Simulation summary

- Ba2TiSnO6 [Pmm2, orthorhombic]: HSE06 hybrid DFT calculated minimum direct energy gap 3.788 eV
- H2CdGeO4 [Pm]: DFT (PBEsol) calculated minimum direct energy gap 1.418 eV
- α-Ga2O3, at 1.5 gigapascals: DFT (PBEsol) calculated minimum direct energy gap 2.666 eV; vs expt.: Ga2O3 (α (corundum), R-3c) at ambient pressure: smallest direct gap = 5.3 eV
- Mg3Hg3S5Se [P3m1]: HSE06@PBE calculated minimum direct energy gap 0.955 eV
- WZ GaAs, under uniaxial strain of -0.75% in the [11-20] direction: HSE06@PBE calculated minimum direct energy gap 1.367 eV; vs expt.: unstrained GaAs (sphalerite, F-43m): band gap = 1.42 eV (298 K)
- clinopyroxene MgGeO3: PBE0@PBE calculated minimum direct energy gap 5.412 eV; vs expt.: MgGeO3 (Pbca): optical gap = 5.68 eV (polycrystal, 295 K, diffuse reflectance)
- cubic perovskite SrTiO3, (001) in-plane biaxial strain of +1.5%: r2SCANh calculated minimum direct energy gap 3.237 eV; vs expt.: unstrained SrTiO3 (cubic perovskite, Pm-3m): smallest direct gap = 3.77 eV (single crystal, 300 K, spectroscopic ellipsometry)
- InHgAsS3 [Cc, monoclinic]: DFT (PBE) calculated minimum direct energy gap 0.951 eV
- In3Al2P5 [R3m], +2.4% biaxial strain in the (0001) plane, other dimensions held: DFT-LDA calculated minimum direct energy gap 0.903 eV; vs expt.: In3Al2P5 (alloy, P63mc): band gap = 2.23 eV (nanostructure, 300 K, photoluminescence)
- ordered SnS1.25Se0.75 [Cm, monoclinic], Cm ordered phase, 33% dissimilar pairs: HSE06@PBE calculated minimum direct energy gap 1.266 eV; vs expt.: SnS1.25Se0.75 (alloy, P-3m1): optical gap = 1.71 eV (300 K, piezoreflectance)
- ordered MoS1.5Te0.5 [P3m1, trigonal]: B3LYP calculated minimum direct energy gap 1.766 eV
- zinc-blende AlAs [F-43m], +3% uniaxial strain along [001]: GW (G0W0 from PBE) calculated minimum direct energy gap 2.526 eV; vs expt.: unstrained AlAs (F-43m): smallest direct gap = 3.0 eV (approximate)
- BC2N [P2221, orthorhombic], [001] axis strained by +2%, remaining dimensions unchanged: HSE06@PBE calculated minimum direct energy gap 3.519 eV
- ordered Cs0.5Na0.5PbBr3 [P4/mmm, tetragonal], at 2 gigapascals: PBEsol+D3(BJ) calculated minimum direct energy gap 1.311 eV
- CaF2 [P42/mnm]: GW (G0W0 from PBE) calculated minimum direct energy gap 10.27 eV; vs expt.: CaF2 (Fm-3m): smallest direct gap = 12.1 eV (far-UV reflectance)
- PtO2, sheet, -1.6% biaxial strain in its plane: DFT (PBEsol) calculated minimum direct energy gap 2.186 eV